Computed values

Hf<sub>2</sub>NbS<sub>3</sub>Te<sub>3</sub> [P3m1]; LDA (remark: doubtful: it includes the strain energy of another functional's geometry); ΔE<sub>f</sub>: -1.02 eV per atom
yttrium gold aluminum silicide Y<sub>3</sub>AuAl<sub>3</sub>Si<sub>2</sub> [P-62m]; optB88-vdW; average volume per atom: 19.9 A^3/atom
LuSbO4 [I41/a]; PBEsol (remark: doubtful); hole conductivity effective mass (directional harmonic mean): 3.581 m0
PbRhCl6 [R-3m], on the lattice of BaRhCl6; MS0; DOS within ~0.2 eV of E<sub>F</sub>: 0.527 states/eV per atom; spin polarisation in the vicinity of the Fermi level: -95.16 %; highest spin moment of any atom: 0.495 Bohr magnetons
In<sub>2</sub>AlP<sub>2</sub>As [I-4m2], +1.6% (001) biaxial strain; r2SCAN; strain perpendicular to the (001) plane: -1.750 %
AuCuSb [F-43m], on the lattice of AuSnSb; LDA (remark: without LO-TO splitting); highest phonon wavenumber at q = 0 (without LO–TO splitting): 91 cm⁻¹
lithium cyanamide [R-3m]; PBEsol; ΔE<sub>f</sub>: -0.71 eV per atom
silver titanium fluoride Ag<sub>3</sub>TiF<sub>7</sub> [R3m], uniaxial strain ∥ [11-20]: -1%; r2SCAN+rVV10; average volume per atom: 12.9 A^3/atom
intermetallic Sc<sub>2</sub>PdAl<sub>3</sub> [R-3m]; HSE06; DOS within ~0.2 eV of E<sub>F</sub>: 0.549 states/eV per atom
VIr [Pm-3m]; HSEsol; DOS within ~0.2 eV of E<sub>F</sub>: 0.618 states/eV per atom; spin polarisation in the vicinity of the Fermi level: 86.35 %; highest spin moment of any atom: 1.581 Bohr magnetons
sodium calcium arsenide NaCaAs [F-43m]; r2SCAN; maximum phonon frequency at Γ (simulation cell): 245.8 cm⁻¹
vanadium boride V<sub>3</sub>B<sub>4</sub> [Immm], uniaxial strain ∥ [100]: -1%; SOGGA11; calculated band-gap energy: 0.00 eV
Cu2Sb-type manganese aluminum germanide [P4/nmm], external pressure of 5 GPa; PET-OMat-S (machine-learned potential); average volume per atom: 14.3 A^3/atom [measured: MnAlGe (P4/nmm) at ambient pressure: volume = 15.15 Å³/atom (diffraction)]
Zn<sub>4</sub>SSe<sub>2</sub>Te [Amm2]; LDA; transverse acoustic velocity v<sub>T</sub> in polycrystalline form: 2.385 km/s; Θ<sub>D</sub> (elastic): 281.8 K
Sn<sub>2</sub>CGe [P6<sub>3</sub>mc]; PBEsol; lowest ω<sub>opt</sub>(Γ) (< 0 if imaginary): 35.39 cm⁻¹
tetraarsenic triselenide [R-3m], external pressure of 3 GPa; rVV10 (remark: without LO-TO splitting); highest phonon wavenumber at q = 0 (without LO–TO splitting): 258 cm⁻¹
intermetallic Ta<sub>3</sub>Nb<sub>4</sub> [I4/mmm], +1.5% (110) biaxial strain; r2SCAN; DOS within ~0.2 eV of E<sub>F</sub>: 1.434 states/eV per atom; strain energy: 4.029 meV per atom; mean in-plane stress σ<sub>∥</sub> (positive = tensile): 2.276 GPa
indium gallium aluminum arsenide InGa<sub>2</sub>AlAs<sub>4</sub> [Amm2]; r2SCAN; theoretical density: 4.989 g/cm3; avg. NN distance r<sub>NN</sub>: 2.477 Å; cell parameter a: 4.084 Å; b lattice parameter: 8.171 Å; c-axis length: 11.59 Å; mean As-site bond distance (CN = 4): 2.505 Å
intermetallic PdMn<sub>7</sub> [Fm-3m]; r2SCAN (remark: doubtful; without LO-TO splitting); highest phonon wavenumber at q = 0 (without LO–TO splitting): 289 cm⁻¹
TiNb2Ni2Ru [I4/mmm]; PET-OMat-S (machine-learned potential); ΔE<sub>f</sub>: -0.26 eV per atom
intermetallic SrNi<sub>2</sub>Cu<sub>3</sub> [P6/mmm]; PET-OMat-S (machine-learned potential) (remark: without LO-TO splitting); highest phonon wavenumber at q = 0 (without LO–TO splitting): 258 cm⁻¹
Rb<sub>2</sub>Ca<sub>2</sub>AsSb [P4mm]; PET-MAD-S 1.6 (machine-learned potential); C<sub>44</sub>: 8.22 GPa; Poisson's ratio (Hill): 0.258; v<sub>L</sub> (polycrystal): 3.348 km/s; transverse acoustic velocity v<sub>T</sub> in polycrystalline form: 1.914 km/s; Θ<sub>D</sub> (elastic): 188.6 K
intermetallic RuRh<sub>2</sub>Ga<sub>3</sub> [P4/mmm]; PET-OMat-S (machine-learned potential); C<sub>44</sub>: 70.54 GPa; Poisson's ratio (Hill): 0.313; v<sub>L</sub> (polycrystal): 5.304 km/s; transverse acoustic velocity v<sub>T</sub> in polycrystalline form: 2.767 km/s; Θ<sub>D</sub> (elastic): 382.9 K
intermetallic TaCoAl [Imma]; PBEsol; average volume per atom: 13.5 A^3/atom
W6PtAg [Pm-3]; WC; DOS within ~0.2 eV of E<sub>F</sub>: 0.921 states/eV per atom
GePb<sub>9</sub> [R3m]; OFR2 (remark: doubtful: it includes the strain energy of another functional's geometry); ΔE<sub>f</sub>: 0.25 eV per atom
WSnS<sub>2</sub>Se<sub>2</sub> [P-3m1]; vdW-DF3-opt1; ΔE<sub>f</sub>: -0.37 eV per atom
Ba<sub>2</sub>MgB<sub>2</sub>O<sub>6</sub> [C2/m], cell parameters taken from Sr<sub>2</sub>MgB<sub>2</sub>O<sub>6</sub>; HSE06; calculated minimum direct energy gap: 7.177 eV
B<sub>4</sub>NAs<sub>2</sub>Bi [I-4]; r2SCAN; ΔE<sub>f</sub>: 0.34 eV per atom
barium tin sulfide BaSn<sub>2</sub>S<sub>3</sub> [I4/mmm]; r2SCAN; average volume per atom: 27.9 A^3/atom [measured: BaSn2S3 (P21/m): volume = 26.70 Å³/atom (diffraction)]
Pb<sub>3</sub>Sn<sub>2</sub>S<sub>4</sub>Se [R3m], +0.8% (0001) biaxial strain; PBEsol; lowest ω<sub>opt</sub>(Γ) (< 0 if imaginary): 32.05 cm⁻¹
Ag<sub>3</sub>AsSe<sub>4</sub> [P-43m], -1.6% (111) biaxial strain; HSE06; strain energy: 2.766 meV per atom; mean in-plane stress σ<sub>∥</sub> (positive = tensile): -1.053 GPa